Calculations on YNiSb [R-3m] (without spin polarization) with DFT (r2SCAN) yield a density of 6.91 g/cm³, a cohesive energy of 4.62 eV/atom and a states at Fermi level of 0.28 per eV per atom. With r²SCAN, fully quasi-harmonic, we obtain for Sc2CuHg [Fm-3m] a mean linear thermal expansion at 300 K in the full quasi-harmonic approximation by r2SCAN of 14.7 10⁻⁶/K. Calculations on Na5ZnSiP [P-6m2] with LAK yield an energy of formation of -0.25 eV/atom. With DFT (PBE), we obtain for LiMg7Sn4 [P-43m] a density of 3.46 g/cm³, a cohesive energy of 2.27 eV/atom and a states at Fermi level of 0.26 per eV per atom. Calculations on SnF4 [I4/mmm] with optB86b-vdW yield a density of 4.83 g/cm³ and an energy above competing phases of -456 meV/atom. Measurements on it find a density of 4.78 g/cm³ (tetragonal). Calculations on LiYGa4 [P-6m2] with DFT (r2SCAN) yield a volume of 18.4 Å³/atom. In the lab, LiYGa4 (P-6m2) shows a volume of 18.48 Å³/atom (diffraction). With DFT (r2SCAN), we obtain for Os3Sb2As4 [P21] a density of 11.06 g/cm³, an energy above competing phases of 42 meV/atom and a cohesive energy of 4.71 eV/atom. With r²SCAN+U, we obtain for Ca2CoAlO5 [Ima2] a volume of 11.7 Å³/atom.